Computed values

MoGe2 (space group Pnma) by DFT (r2SCAN) → volume 15.7 Å3/atom [experimental value: volume = 15.65 Å³/atom (diffraction)]
CsFe6Co14Ga10 (space group P-4m2) by DFT (r2SCAN) (remark: the magnetic order is undecided) → maximum on-site magnetic moment 2.98 Bohr magnetons, saturation magnetic polarisation Js 0.94 T, magnitude of the spin polarization at the Fermi level 11 %, E(lowest non-FM order) − E(FM) -1 meV per magnetic atom
CsGaSi3P4 (space group P21/m, No. 11), (0 0 1) facet, atoms: as cut by r²SCAN+rVV10 → IE (semilocal DFT) 1.16 eV, electron affinity Eea calculated with a semilocal XC functional -0.45 eV
GaSnTaO6 (space group Pbcn, No. 60), (0 1 0) facet by DFT (r2SCAN) → valence band maximum below the vacuum level 7.57 eV
HfNi10ZnGa8 (space group I4/m, No. 87) by DFT (r2SCAN) → ΔEf -0.37 eV per atom
AgBiI4 (space group P4122, No. 91) by r²SCAN+rVV10 → density 6.02 g cm⁻³, ΔE vs. competing phases 2 meV/atom, cohesive energy per atom 2.35 eV per atom
AlTiO2(AsO4) (space group C2) by hybrid DFT (HSE06) → theoretical energy band gap 4.65 eV
NaSr2AsO4 (space group Pmn21, No. 31) by hybrid DFT (HSE06) → theoretical direct gap Eg^dir 4.62 eV, density 4.45 g cm⁻³, ΔE vs. competing phases -8 meV/atom
Tl(OH)F2 (space group C2, No. 5) by r²SCAN+rVV10 → volume 12.3 Å3/atom
PbHf2SiO8 (space group I-42m, No. 121) by DFT (r2SCAN) → density 9.06 g cm⁻³, ΔE vs. competing phases 103 meV/atom, cohesive energy per atom 6.39 eV per atom
TiRh6Be5 (space group Cmmm, No. 65) by DFT (r2SCAN) → modulus of rigidity (G) 106 GPa, elastic modulus (E) 275 GPa
Tl2Ti2O7 (space group Fd-3m) by r²SCAN+U → modulus of rigidity (G) 45 GPa, elastic modulus (E) 124 GPa
Sn2Nb2O7 (space group C2/m, No. 12) by hybrid DFT (HSE06) → theoretical direct gap Eg^dir 2.74 eV, theoretical band gap with SOC 2.52 eV [experimental value: Sn2Nb2O7 (pyrochlore, Fd-3m): band gap = 2.4 eV]
Al2GeTe (space group I-42d, No. 122) by DD-RSH-CAM with spin-orbit coupling → theoretical Eg^dir − Eg (DD-RSH-CAM) 0.00 eV
AlSbO4 (space group I41md, No. 109) by hybrid DFT (HSE06) → theoretical energy band gap 3.46 eV
Zr3O (space group R-3, No. 148) by DFT (r2SCAN) → density 6.67 g cm⁻³, ΔE vs. competing phases 23 meV/atom, cohesive energy per atom 6.48 eV per atom, N(EF) 0.30 per eV per atom